Simulation summary

compound	space group	system	method	remark	result	measured
cubic HfPdCu4	#216	-	DFT (LDA)	-	volume 12.6 Å³ per atom	-
orthorhombic Au3PSe4	#31	-	DFT-HSE06	without LO-TO splitting	highest zone-center phonon 426 cm⁻¹	-
SnSe2	Fd-3m	-	DFT-PBEsol	-	formation energy -0.34 eV per atom	SnSe2 (P-3m1): formation enthalpy = -125 kJ/mol (298 K)
tetragonal HfO2 (hafnium(IV) oxide)	#137	-1% [110] uniaxial strain	PET-OMat-S (machine-learned potential)	-	volume 11.2 Å³ per atom	unstrained HfO2 (P21/c): volume = 11.53 Å³/atom (diffraction)
trigonal NiAg3In2	#164	-	HISS	without LO-TO splitting	highest zone-center phonon 163 cm⁻¹	-
tetragonal AgIn2AsS2	#119	at 1 GPa	DFT (LDA)	without LO-TO splitting	highest zone-center phonon 306 cm⁻¹	-
AuN2Te	P-1	-	HSE06+D3(BJ)	-	computed band gap 1.49 eV	-
rhombohedral InBiTe2	#160	-	DFT-HSE06	-	computed smallest direct gap 0.563 eV; hole mass (harmonic mean over directions) 0.185 m_e	-
cubic MoRu	#221	at the lattice parameters of VRu	DFT (LDA)	-	density of states within about 0.2 eV of the Fermi level 1.739 states/eV per atom; mean Fermi velocity 3.922 10⁵ m/s	-
orthorhombic Mg2SiO4 (dimagnesium silicate)	#36	-1.2% (001) biaxial strain	DFT-PBEsol	without LO-TO splitting	highest zone-center phonon 876 cm⁻¹	unstrained Mg2SiO4 (Fd-3m): highest zone-centre phonon = 834 cm⁻¹ (Raman)
Nb5Ir	Cmmm	on the lattice of V5Ir	r²SCAN-L	-	density of states within about 0.2 eV of the Fermi level 0.615 states/eV per atom	-
tetragonal YCuInAl4	#123	-	MS-B86bl	-	density of states within about 0.2 eV of the Fermi level 0.379 states/eV per atom	-
MoVSe4	P-6m2	-	DFT-PBEsol	-	largest spin moment on one atom 1.097 μB	-
tetragonal Ir3Si	#140	-	DFT-HSE06	doubtful: it includes the strain energy of another functional's geometry	formation energy -0.51 eV per atom	formation enthalpy = -36.7 kcal/mol (298 K)
tetragonal MnFe2Al3	#123	-	DFT-r2SCAN	-	volume 12.2 Å³ per atom	-
zinc-blende mercury(II) telluride	-	-1% [110] uniaxial strain	B3PW91	-	volume 35.7 Å³ per atom	unstrained HgTe (F-43m): volume = 33.85 Å³/atom (diffraction)
tetragonal CaGaAlS4	#125	-	DFT-HSE06	-	computed band gap 3.48 eV	-
rhombohedral SrMoF6	#148	-	optB88-vdW	-	computed band gap 0.00 eV	-
rhombohedral ordered Mg0.5Zn0.5Se	#160	at 1.5 GPa	DFT-r2SCAN	-	computed band gap 2.34 eV	-
orthorhombic SrCaMgPAs	#36	at 1.5 GPa	DFT-PBEsol	-	lowest optical phonon at the zone centre (negative if imaginary) 81.15 cm⁻¹	-
trigonal TiWAlC	#164	-	DFT-HSE06	-	lowest optical phonon at the zone centre (negative if imaginary) 90.55 cm⁻¹	-
VPdS2	P-6m2	-	DFT-PBEsol	-	elastic Debye temperature 425.5 K	-
monoclinic NbNi4Ga	#12	+1% (010) biaxial strain	DFT-HSE06	doubtful: it relaxed to a cell whose proportions differ from the given one's by over 8%	computed band gap 0.00 eV	-
Sr5CaAs4P2	Amm2	-	HISS+SOC	-	volume 29.1 Å³ per atom	-
rhombohedral SrNiAuCd	#160	under biaxial strain of +4.5% in the (11-20) plane, other dimensions fixed	SevenNet-l3i5 (machine-learned potential)	-	lowest optical phonon at the zone centre (negative if imaginary) 56.76 cm⁻¹	-
monoclinic ZrSiN2O	#9	-	DFT-PBEsol	-	static dielectric constant 9.2	-
monoclinic PdPt5Ag2	#10	-	DFT (LDA)	doubtful: it includes the strain energy of another functional's geometry	formation energy 0.00 eV per atom	-
triclinic MgZnHg2O4	#2	-	DFT-PBEsol	-	static dielectric constant 13.7	-
cubic Cs2RbScF6	#225	-	DFT-PBEsol	without LO-TO splitting	highest zone-center phonon 506 cm⁻¹	-
Heusler ScCu2In	-	+2% (001) biaxial strain	DFT (LDA)	-	volume 15.5 Å³ per atom	unstrained ScCu2In (Fm-3m): volume = 16.09 Å³/atom (diffraction)
tetragonal Rb2Li2OBr2	#139	-	MACE-MPA-0 (machine-learned potential)	-	elastic constant C44 7.27 GPa; Poisson's ratio (Hill average) 0.278	-
hexagonal VFeSb	#194	+1.5% [1-100] uniaxial strain	PBEsol+SOC	-	density of states within about 0.2 eV of the Fermi level 1.395 states/eV per atom; largest orbital moment on one atom, in size 0.011 μB	-